Ta2HfSi2 (space group P4/mbm, #127) was studied in r2SCAN-L, where its volume equals 16 Å³/atom.

Within HSE06, Li2Na2Rb3CsTe4 (space group Fmm2, #42) is found to have a volume of 36 Å³/atom.

Al2Ga5As3Sb4 (space group R3m, #160) was studied in PBEsol, where its volume equals 26 Å³/atom.

SrCuO6I (space group P-31c) was studied in r²SCAN, where its volume equals 14 Å³/atom.

Within PBEsol, InNaAs (space group C2/m, #12) (ε_biax = -1% in the (001) plane) is found to have a volume of 24 Å³/atom.

Within PBEsol, ZnPb5STe5 (space group P3m1, #156) is found to have a volume of 39 Å³/atom.

In4GaP4Sb (space group Imm2) was studied in GFN1-xTB (tight binding), where its volume equals 27 Å³/atom.

BaBF5 (space group Pmn21) was studied in r²SCAN, where its volume equals 13 Å³/atom.

InNa3Cl6 (space group R3, #146) (under 4 GPa) was studied in HSE06, where its volume equals 22 Å³/atom.

Measurements on unstrained CdSe (P63mc) find a volume of 28.05 Å³/atom (diffraction). zinc blende CdSe (space group F-43m, #216) (ε_biax = +0.8% in the (110) plane) was studied in bond-order (force field), where its volume equals 28 Å³/atom.

Experimentally, HgTe (F-43m) has a volume of 33.50 Å³/atom (diffraction). Within TM, zinc blende HgTe is found to have a volume of 35 Å³/atom.

Ag6Au2Mn (space group P-1, #2) (uniaxial [100] strain of -1%) was studied in PBEsol, where its volume equals 16 Å³/atom.

Within LDA, AlGeP (space group P3m1, #156) is found to have a volume of 21 Å³/atom.

As measured, Pt3Co (Pm-3m) has a volume of 14.06 Å³/atom (diffraction). Within rSCAN, Pt3Co (space group P4/mmm, #123) is found to have a volume of 14 Å³/atom.

Within MACE-MPA-0 (machine-learned potential), La2ZnC2 (space group I4/mmm, #139) is found to have a volume of 20 Å³/atom.

BiSc7O4Te8 (space group I4mm, #107) was studied in PBEsol, where its volume equals 23 Å³/atom.

Within PBEsol, InGaSbAs (space group Cm) (at 1 GPa) is found to have a volume of 28 Å³/atom.

Experiment gives unstrained C14H4S12 (P21) a volume of 16.21 Å³/atom (210 K, diffraction). C14H4S12 (space group P21, #4) (uniaxial [100] strain of -2.4%) was studied in r2SCAN+D4, where its volume equals 16 Å³/atom.

Within r2SCAN+D3(BJ), AsPTe3 (space group C2/m, #12) is found to have a volume of 27 Å³/atom.

Within TM, Mo5Ti3 (space group Im-3m, #229) is found to have a volume of 16 Å³/atom.

KS (space group Fm-3m, #225) was studied in optB88-vdW, where its volume equals 33 Å³/atom.

Ni5Si2 (space group C2/c, #15) was studied in PBEsol (remark: doubtful: it relaxed to a cell whose proportions differ from the given one's by over 8%), where its volume equals 11 Å³/atom.

In the lab, WAlO4 (C2/m) shows a volume of 9.78 Å³/atom (diffraction). WAlO4 (space group C2/m) was studied in r²SCAN, where its volume equals 10 Å³/atom.

Au2CaBaAs2 (space group P-3m1, #164) was studied in PET-OMat-S (machine-learned potential), where its volume equals 25 Å³/atom.

Within PBEsol, AlGaNAs (space group Pmm2) (Pmm2 order with 44% unlike pairs) is found to have a volume of 16 Å³/atom.

As measured, CuK2C2O6 (Fdd2) at ambient pressure has a volume of 14.11 Å³/atom (diffraction). Within r2SCAN+D3(BJ), CuK2C2O6 (space group Fdd2, #43) (under 6 GPa) is found to have a volume of 12 Å³/atom.

In4Al2Ba3 (space group C2/m, #12) was studied in SevenNet-l3i5 (machine-learned potential), where its volume equals 33 Å³/atom.

Within PBEsol, Al3Ni (space group P63/mmc, #194) is found to have a volume of 14 Å³/atom.

In the lab, unstrained Ca3GeO (Pm-3m) shows a volume of 21.14 Å³/atom (diffraction). Within r²SCAN, Ca3GeO (space group Imma) (+2.25% uniaxial strain along [010]) is found to have a volume of 21 Å³/atom.

Within PBEsol, SnHg4S4Te (space group R3m, #160) is found to have a volume of 22 Å³/atom.

SnPbS2 (space group P4/mmm, #123) was studied in PBEsol, where its volume equals 25 Å³/atom.

Ca3Tl4Al2 (space group C2/m) was studied in PBEsol, where its volume equals 26 Å³/atom.